crystal; space group; system; method; result; observed
Nb₆IrSi; P4̄m2; -; DFT (r2SCAN); "D_calc 9.60 g/cm³; formation energy with respect to competing phases 40 meV/atom; cohesive energy (E_coh) 6.75 eV/atom; N(E_F) 0.79 per eV per atom"; -
Ba₄Tc₆O₁₉; I23; -; DFT (r2SCAN); calculated band-gap energy 0.00 eV; -
BiMnSbO₆; P312; -; r2SCAN+rVV10; calculated band-gap energy 1.77 eV; -
KInSb₄; Fdd2; -; DFT (r2SCAN); magnetic moment 0.00 μB/atom; -
FeSeS; P2₁/c; -; hybrid DFT (HSE06); calculated smallest direct gap 2.36 eV; -
NbFeRuAl(111) slab; P4/nmm; no spin; DFT (r2SCAN); surface formation energy 3.18 J m⁻²; -
TlCuO(101) slab; I4̄m2; -; r2SCAN+U; surface formation energy 0.30 J m⁻²; -
LiCu3Ge2O6; C2/m; -; DFT (r2SCAN); magnetic moment 0.00 μB/atom; -
SbAsS₃; P2₁; -; r2SCAN+rVV10; bulk elastic modulus 15 GPa; -
Sc₂TeSe₂; Immm; -; r2SCAN+rVV10; magnetic moment 0.00 μB/atom; -
BaTeO3; R-3; -; hybrid DFT (HSE06); cell volume per atom 21.1 Å³ per atom; BaTeO3 (P21/m): volume = 18.76 Å³/atom (diffraction)
Al₂PN; I4̄2d; -; DD-r2SCANH; calculated band-gap energy 2.62 eV; -
NiPd₄O₅; Ama2; -; r2SCAN+U; magnetic moment 0.00 μB/atom; -
Ba3SiTe4Br2; Cmc21; temperature: 300; Boltzmann equation in the hybrid HSE06; "average lattice thermal conductivity at room temperature from the Boltzmann transport equation (HSE06) 0.65 W/m·K; phonon thermal conductivity κ_ph in the direction where it is lowest, from the Boltzmann equation with HSE06 at room temperature 0.53 W/m·K; ratio of maximum to minimum directional lattice thermal conductivity at room temperature from the Boltzmann transport equation with HSE06 1.63; mean frequency-normalised phonon linewidth at room temperature from HSE06 Boltzmann transport 2.85 %; relative coherence contribution to the lattice thermal conductivity at room temperature (BTE, HSE06) 21.21 %"; -
Ta₅Pd₃Se; P4/nmm; -; DFT (r2SCAN); cell volume per atom 17.5 Å³ per atom; -
Zr₂Co₂SnTe; R3m; -; r2SCAN+rVV10; ΔH_f -0.66 eV/atom; -